{"formula": "TaVO5", "sg": "Cmmm", "case": "at 4.5 GPa", "xc": "r2SCAN meta-GGA", "longest distance from O to its first shell of neighbours [Å]": 1.912, "change in volume [%]": -3.026}
{"formula": "Fe₂CoPdB₂", "sg": "No. 8", "xc": "WC", "density of states within about 0.2 eV of the Fermi level [states/eV per atom]": 0.793, "spin polarisation near the Fermi level [%]": -46.73, "largest spin moment on one atom [μB]": 2.334}
{"formula": "AsGaSe₂Te", "case": "two-dimensional (2D) nanosheet, strained +4.5% along both in-plane axes", "xc": "GGA-PBEsol", "energy relative to the unstrained cell [meV/atom]": 28.07, "mean in-plane stress, positive in tension [N/m]": 3.843}
{"formula": "MgZnSi₂N₄", "sg": "No. 7", "xc": "GGA-PBEsol", "lattice constant a [Å]": 5.021, "lattice constant b [Å]": 5.264, "lattice constant c [Å]": 8.094, "density [g/cm³]": 3.990, "mean distance to the nearest neighbour [Å]": 1.825, "β of the conventional cell [°]": 128.2}
{"formula": "ScYO₃", "sg": "No. 161", "xc": "DFT-LDA", "electron effective mass [m_e]": 1.10}
{"formula": "ZrVTa₂Ti₂C₆", "sg": "No. 156", "case": "-2% (0001) biaxial strain", "xc": "PET-OMAD-S (machine-learned potential)", "volume [Å³/atom]": 10.2}
{"formula": "NiAs-type MnSe", "sg": "P63/mmc", "case": "+3% biaxial strain in the (0001) plane, other dimensions held", "xc": "SevenNet-l3i5 (machine-learned potential)", "remark": "without LO-TO splitting", "highest zone-center phonon [cm-1]": 195}
{"formula": "ZnTe", "sg": "P6422", "case": "+1.5% biaxial strain in the (0001) plane", "xc": "GGA-PBEsol", "lattice constant a [Å]": 4.330, "lattice constant c [Å]": 9.451, "density [g/cm³]": 6.265, "mean distance to the nearest neighbour [Å]": 2.677, "shortest distance from Te to its first shell of neighbours [Å]": 2.677, "longest distance from Te to its first shell of neighbours [Å]": 2.677, "experimental value": "unstrained ZnTe (zincblende, F-43m): density = 5.64 g/cm³"}
{"formula": "palmierite-type Sr₃V₂O₈", "case": "ε_[0001] = +2.4%, uniaxial", "xc": "r2SCAN meta-GGA", "remark": "without LO-TO splitting", "highest zone-center phonon [cm-1]": 882}
{"formula": "AlGaP2", "sg": "P3m1", "case": "+2% biaxial strain in the (0001) plane, other dimensions held", "xc": "PET-MAD-S 1.6 (machine-learned potential)", "energy relative to the unstrained cell [meV/atom]": 9.948, "mean in-plane stress, positive in tension [GPa]": 3.750}
{"formula": "MgZn₃O₄", "sg": "No. 156", "case": "-1.2% (0001) biaxial strain", "xc": "PET-OMat-S+D3(BJ) (machine-learned potential)", "volume [Å³/atom]": 11.9}
{"formula": "ZrNb₃O₈", "sg": "No. 47", "xc": "GGA-PBEsol", "theoretical band gap [eV]": 0.00}
{"formula": "CdI2-type SnSe₂", "xc": "PBE+D3(BJ)", "lattice constant a [Å]": 3.841, "lattice constant c [Å]": 6.008, "density [g/cm³]": 5.984, "mean distance to the nearest neighbour [Å]": 2.731, "shortest distance from Sn to its first shell of neighbours [Å]": 2.731, "longest distance from Sn to its first shell of neighbours [Å]": 2.731, "experimental value": "a = 3.81, c = 6.133 Å (hexagonal layered, powder X-ray diffraction), density = 6.01 g/cm³ (trigonal)"}
{"formula": "CdLa2P2Te", "sg": "P-6m2", "xc": "GGA-PBE", "remark": "without LO-TO splitting", "highest zone-center phonon [cm-1]": 354}
{"formula": "CoZnO₂", "sg": "No. 156", "case": "-1% (0001) biaxial strain", "xc": "DFT-LDA", "remark": "not the ground state", "magnetic moment [μB/atom]": 0.64}
{"formula": "AlSnTe₂", "sg": "No. 123", "case": "keeping the InSnTe₂ lattice", "xc": "r2SCAN meta-GGA", "remark": "without LO-TO splitting", "highest zone-center phonon [cm-1]": 76}
{"formula": "HfTiB₄", "sg": "No. 191", "case": "ε_[0001] = +1.2%, uniaxial", "xc": "GGA-PBEsol", "density of states within about 0.2 eV of the Fermi level [states/eV per atom]": 0.122, "energy relative to the unstrained cell [meV/atom]": 1.668, "uniaxial stress, positive in tension [GPa]": 5.018}
{"formula": "AlB₂N₂P", "sg": "No. 156", "xc": "MACE-MPA-0 (machine-learned potential)", "bulk modulus [GPa]": 195}
{"formula": "Sr₂ZrNbO₆", "sg": "No. 123", "case": "initial structure: P4mm", "xc": "SCAN", "remark": "doubtful: it includes the strain energy of another functional's geometry", "energy relative to the P4/mmm structure [meV/atom]": -0.14}
{"formula": "WTe₂", "case": "two-dimensional (2D) nanosheet, uniaxial strain of -0.8% in the sheet plane, transverse to the shortest primitive vector", "xc": "PW91", "energy relative to the unstrained cell [meV/atom]": 0.663, "uniaxial stress, positive in tension [N/m]": -0.711}
{"formula": "CsRbSnF₆", "sg": "No. 156", "xc": "SevenNet-l3i5 (machine-learned potential)", "formation energy [eV/atom]": -2.80}
{"formula": "SnSi₃", "sg": "No. 115", "case": "+3% (001) biaxial strain", "xc": "GFN1-xTB (tight binding)", "remark": "without LO-TO splitting", "highest zone-center phonon [cm-1]": 431}
{"formula": "GaAl₂PAs₂", "sg": "No. 156", "case": "+1% (0001) biaxial strain", "xc": "GGA-PBEsol", "remark": "doubtful", "static dielectric constant": 12.6}
{"formula": "KTaS3", "sg": "R3c", "xc": "r2SCAN meta-GGA", "remark": "doubtful", "mean electronic relative permittivity": 9.060, "long-wavelength refractive index (mean over directions)": 3.010}
{"formula": "Co₄GeSi₃", "sg": "No. 4", "case": "keeping the Pt₄GeSi₃ lattice", "xc": "WC", "density of states within about 0.4 eV of the Fermi level [states/eV per atom]": 1.022}
{"formula": "LaMnSi", "sg": "No. 129", "case": "spin-unpolarized", "xc": "r2SCAN meta-GGA", "remark": "doubtful: it includes the strain energy of another functional's geometry", "energy relative to the ferromagnetic start [meV per Mn atom]": 501.2}
{"formula": "2H-WSe2", "sg": "P63/mmc", "xc": "MACE-MPA-0+D3(BJ) (machine-learned potential)", "volume [Å³/atom]": 20.6, "experimental value": "volume = 20.15 Å³/atom (diffraction)"}
{"formula": "Ruddlesden–Popper Sr₃Ti₂O₇", "case": "+2% (001) biaxial strain", "xc": "r2SCAN meta-GGA", "hole mass (harmonic mean over directions) [m_e]": 1.473}
{"formula": "AuCu₃Ge₄", "sg": "No. 10", "xc": "GGA-PBEsol", "lattice constant a [Å]": 5.037, "lattice constant b [Å]": 3.900, "lattice constant c [Å]": 6.572, "density [g/cm³]": 8.723, "mean distance to the nearest neighbour [Å]": 2.487, "β of the conventional cell [°]": 90.51}
{"formula": "Pb₂HfSnO₆", "sg": "No. 123", "xc": "GGA-PBE", "remark": "doubtful: it includes the strain energy of another functional's geometry", "formation energy [eV/atom]": -1.93}
{"formula": "ZrTiO₄", "sg": "No. 65", "case": "+3.6% (001) biaxial strain", "xc": "HSE06 hybrid DFT", "theoretical band gap [eV]": 3.60, "experimental value": "unstrained ZrTiO4 (alloy, Pbcn): band gap = 3.65 eV (diffuse reflectance at room temperature)"}
{"formula": "AuAgSc₂", "sg": "No. 225", "xc": "MACE-MPA-0 (machine-learned potential)", "lowest optical phonon at the zone centre (negative if imaginary) [cm⁻¹]": 41.10}